First-principles data

r2SCAN+U predicts that Ba2MnPoO6 in Fm-3m, cubic has a theoretical Eg of 0.6 eV.
HSE06 hybrid DFT gives In2AlI7 in P1, triclinic a theoretical Eg (direct) of 2.91 eV.
r2SCAN+U gives Fe2TiO4 in C2/c a theoretical Eg of 0.8 eV. Experimentally, Fe2TiO4 (Fd-3m) has a band gap of 2.12 eV.
r2SCAN with independent particles and HSE06's gap, at long wavelengths predicts that ordered Cs0.5RbNa1.5P in P3m1, trigonal (gap: HSE06, wavelength: 589, thickness: 500) has a n(0) (IPA) of 2.59 and a long-wavelength birefringence in the independent-particle approximation of 0.035.
HSE06 hybrid DFT gives CuHg2AsSe4 in Cm a theoretical Eg of 1.5 eV.
r2SCAN+rVV10 gives ScBr2F in Immm, orthorhombic a V/N of 25 Å³/atom.
r2SCANh predicts that DyCuS2 in Pnma, orthorhombic (remark: 4f levels left out) has a theoretical Eg of 2.5 eV.
r2SCAN+rVV10 gives phosphorus tetroxide in C2/c, monoclinic a ρ_calc of 2.65 g/cm³, a ΔE vs. competing phases of 70 meV atom⁻¹ and a cohesive energy per atom of 5.01 eV per atom. In experiments on P2O4 (phase not stated), the density is 2.54 g/cm³ (molecular formula P4O8).
r2SCAN+rVV10 predicts that lithium aluminum telluride in Pna2_1, orthorhombic has a V/N of 30 Å³/atom.
r2SCAN meta-GGA gives Fe2CrVO6 in R3, rhombohedral a ρ_calc of 5.22 g/cm³, a ΔE vs. competing phases of 7 meV atom⁻¹ and a cohesive energy per atom of 5.58 eV per atom.
DFT (PBE) gives GeVO4 in I41md a maximum local moment m_max of 0.77 μB, a μ0M of 0.00 T and an energy of the lowest non-ferromagnetic order relative to the ferromagnetic state of -10 meV per magnetic atom.
r2SCAN+rVV10 gives palladium(II) chloride in Imma, orthorhombic a V/N of 23 Å³/atom. In the lab, PdCl2 (Pnnm) shows a volume of 23.33 Å³/atom (diffraction).